Calculated properties

compound  space group  system  theory  remark  result  observed
ordered Ge₀.₇Si₀.₃  No. 8  neutral vacant germanium site (Va(Ge)) (site 6 of 7), 30-site supercell  PBEsol  -  mean outward displacement of first-shell atoms from the defect site -0.439 Å; displacement d_max of the most displaced host atom 0.493 Å  -
Eu4Se3S  Pm-3m  -  PBEsol  doubtful  D(E) averaged from about 0.4 eV below to about 0.4 eV above EF 0.912 states/eV per atom; spin polarization P close to the Fermi level 81.13 %  -
Cu₂PdPt  No. 12  (010) facet, film 8.2 angstroms in thickness  PBE  -  E_vac − EF 4.8 eV  -
pyrite-type RuTe₂  -  bismuth-for-tellurium substitution (Bi(Te)), sublattice concentration 1/16  r2SCAN  -  substitution energy 1.4 eV  -
TaNb6N7  P-6m2  -  SevenNet-l3i5 (machine-learned potential)  -  G_VRH 183.0 GPa; polycrystalline Young's modulus (Hill) 464.9 GPa; elastic stiffness c11 545.8 GPa; elastic stiffness c12 250.3 GPa; elastic stiffness c13 155.1 GPa; elastic stiffness c33 841.9 GPa  -
ordered PbS₀.₆Se₀.₂Te₀.₂  No. 160  aluminum-for-lead substitution (Al(Pb)) (site 1 of 5), sublattice concentration 1/20  PBEsol  -  theoretical HOMO-LUMO gap 0.000 eV  -
ordered W₀.₇₅Mo₀.₂₅SeTe  No. 25  -  PBE+D3(BJ)  -  a-axis length 3.388 Å; unit-cell edge length b 13.36 Å; cell length c 5.854 Å  -
Co₃Fe  -  (001)-oriented slab, film thickness ~8 Å, {111}-oriented with respect to the parent cubic axes, Cu in place of the outermost Fe  PBE  -  D(E) averaged from about 0.2 eV below to about 0.2 eV above EF 1.101 states/eV per atom; spin polarization P close to the Fermi level -69.84 %; largest atomic spin magnetic moment 1.720 μB  -
ZnPbS₂  No. 8  (010) facet, film 3.8 angstroms in thickness  RPBE  doubtful: the cells may differ in a second way, such as a distortion that only some of them made, so their differences needn't come from the stated change  E_vac − E_CBM 2.8 eV  -
InGaN2  P3m1  -  GLLB-SC  -  theoretical band-gap energy 1.0 eV  In0.5Ga0.5N (alloy, wurtzite, P63mc): band gap 1.75 eV (film, 295 K, optical absorption)
MoSSe  P-6m2  Bi substituting for Mo (next to 6 S), 1 in 8  PBE+D3(BJ)  -  a-axis length 3.324 Å; cell length c 12.17 Å; mean distance between the dopant and its 6 nearest neighbours 2.643 Å; lattice volume change on a per-atom basis 5.257 %  -
Hf₃S₅Te  -  neutral vacant sulfur site (Va(S)) (site 4 of 5) in a sheet, 27-site supercell  RPBE  -  theoretical largest energy gap near the Fermi level 0.765 eV; theoretical HOMO-LUMO gap 0.000 eV  -
ordered W₀.₇₅Mo₀.₂₅S₂  No. 44  neutral sulfur-on-tungsten antisite (S(W)) (site 2 of 2), 24-atom simulation cell, with respect to the elemental phases  PBE  doubtful: it includes the strain energy of another functional's geometry  defect formation energy 6.0 eV  -
TiSnPb₂O₆  No. 87  (100) facet, film 11.4 angstroms in thickness  HSE06  -  ionization potential 6.7 eV  -
Al₂Ga₃InAs₆  No. 6  -  r2SCAN+D3(BJ)  -  mh* (harmonic average over directions) 0.163 m_e  -
cubic CdSe  No. 216  -  HSE06  -  theoretical band-gap energy 1.4 eV  band gap 1.67 eV (zincblende)